HfFe2Al (Fm-3m) by LDA => near-Fermi-level density of states (DOS, window half-width ≈ 0.2 eV) 1.172 states/eV per atom, ⟨vF⟩ 2.079 10⁵ m/s
rhombohedral PSn (R-3m) by r²SCAN+D3(BJ) => bulk modulus B 37 GPa
trigonal AsIn6P3Sb2 (P3m1), +1% [0001] uniaxial strain by PET-OMat-S (machine-learned potential) => cell volume per atom 30.4 Å³/atom
Ba3La3LuO9 (R3) by PBEsol => cell volume per atom 18.5 Å³/atom
rhombohedral Au3Cu2 (R-3m), with the lattice vectors of Pd3Cu2 by r2SCAN => computed E_gap 0.00 eV
VW2Si6 (Immm), at 8 GPa by PBEsol => computed E_gap 0.00 eV
CHBr3 (P63), at 3 GPa by HSE06+D3 => length of lattice vector a 6.033 Å, cell parameter along the c axis 6.519 Å, density 4.084 g/cm³, nearest-neighbor distance averaged over all atoms 1.579 Å
SrTiV2O8 (P-3m1) by HSE06+BSE => binding energy of the first direct exciton 0.716 eV, index of refraction at 589 nm (excitons included) 2.319
monoclinic C3Cl3N3 (C2/c), under 2 GPa pressure by SevenNet-0+D3(BJ) (machine-learned potential) => cell volume per atom 15.2 Å³/atom [expt.: C3Cl3N3 (Pmmn) at ambient pressure: volume = 21.63 Å³/atom (diffraction)]
delafossite CuO2Sc (R-3m), (0001) biaxial strain, ε∥ = +4.5%, ε⊥ = 0 by B1WC => computed E_gap 3.61 eV [expt.: unstrained CuO2Sc (3-layer polytype, R-3m): optical gap = 3.88 eV (powder, UV-vis absorption spectra)]
orthorhombic AlGaSb5Tl3 (Imm2), +0.8% equibiaxial strain in (010) by PET-OMat-S (machine-learned potential) => strain-induced change in total energy 0.907 meV per atom, mean biaxial stress (tension positive) 0.524 GPa
Sr2Au6In (Fm-3m), at 1 GPa by PBEsol => cell volume per atom 22.8 Å³/atom
orthorhombic Ge2SSe2Sn (Imm2) by revPBE0 => computed minimum direct band gap 0.757 eV
CH3N3O2S (P-1) by RS-DDH => computed E_gap 7.62 eV
trigonal Cd4SeTe3 (P3m1) by PBEsol+D3(BJ) (remark: doubtful: it includes the strain energy of another functional's geometry) => E_f -0.29 eV atom⁻¹
HfZr3O8 (C2/m) by r2SCAN => E_f -3.78 eV atom⁻¹
hexagonal Pb3Pd2 (P6_3/mmc) by HSE06 => cell volume per atom 24.0 Å³/atom
ErCoAlGa (Cmc21) by PBEsol => net magnetic moment μ 0.69 μB per atom
trigonal CdO6SeTi (P-31c), with the lattice vectors of CdTiTeO6 by r2SCAN => nearest-neighbor distance averaged over all atoms 1.909 Å, mean Se-site bond distance (CN = 6) 1.827 Å
orthorhombic NO2ScZr (I2_12_12_1), under 8 GPa pressure by PBEsol => cell volume per atom 11.8 Å³/atom
orthorhombic GaHg2RbTe4 (I222), with the lattice vectors of RbHg2InTe4 by HSE06 => computed minimum direct band gap 2.022 eV
rhombohedral LaN2Zr (R-3m), (0001) biaxial strain, ε∥ = +2.25%, ε⊥ = 0 by r2SCAN => nearest-neighbor distance averaged over all atoms 2.415 Å, shortest La–neighbor distance in the first coordination shell 2.643 Å, maximum distance from La to its first-shell neighbors 2.643 Å
orthorhombic Fe4MnPt3 (Pmm2) by TASK (remark: not the ground state) => net magnetic moment μ 2.18 μB per atom
NbNi (Pmma), +2.4% uniaxial strain along [001] by SCAN => near-Fermi-level density of states (DOS, window half-width ≈ 0.2 eV) 1.001 states/eV per atom, ⟨vF⟩ 3.100 10⁵ m/s
α-F2Kr, under 1 GPa pressure by LDA (remark: doubtful) => direction-averaged hole mass mh (harmonic mean) 1.864 m₀
tetragonal AuBiCa (P4/nmm) by PET-OMat-S (machine-learned potential) => E_f -0.59 eV atom⁻¹
monoclinic AlCo6Cu3In2 (C2/m) by PBEsol => bulk modulus B 164 GPa
monoclinic Ge2O7Sc2 (C2/c) by r2SCAN (remark: doubtful) => average electron effective mass 0.56 m₀
trigonal Hg3S2Te2Zn (P3m1), -2.4% equibiaxial strain in (0001) by Stillinger-Weber (force field) => cell volume per atom 27.0 Å³/atom
tetragonal Co4Ni4Pt (I4/mmm), +2.4% [100] uniaxial strain by SevenNet-l3i5 (machine-learned potential) => strain-induced change in total energy 5.060 meV per atom, axial stress under uniaxial loading (tensile positive) 5.656 GPa
CoIn2GeO6 (R3) by r2SCAN => length of lattice vector a 5.275 Å, cell parameter along the c axis 13.88 Å, density 6.813 g/cm³, nearest-neighbor distance averaged over all atoms 1.969 Å
orthorhombic CuMoRuW (Pmm2), under 5 GPa pressure by PBEsol => cell volume per atom 13.7 Å³/atom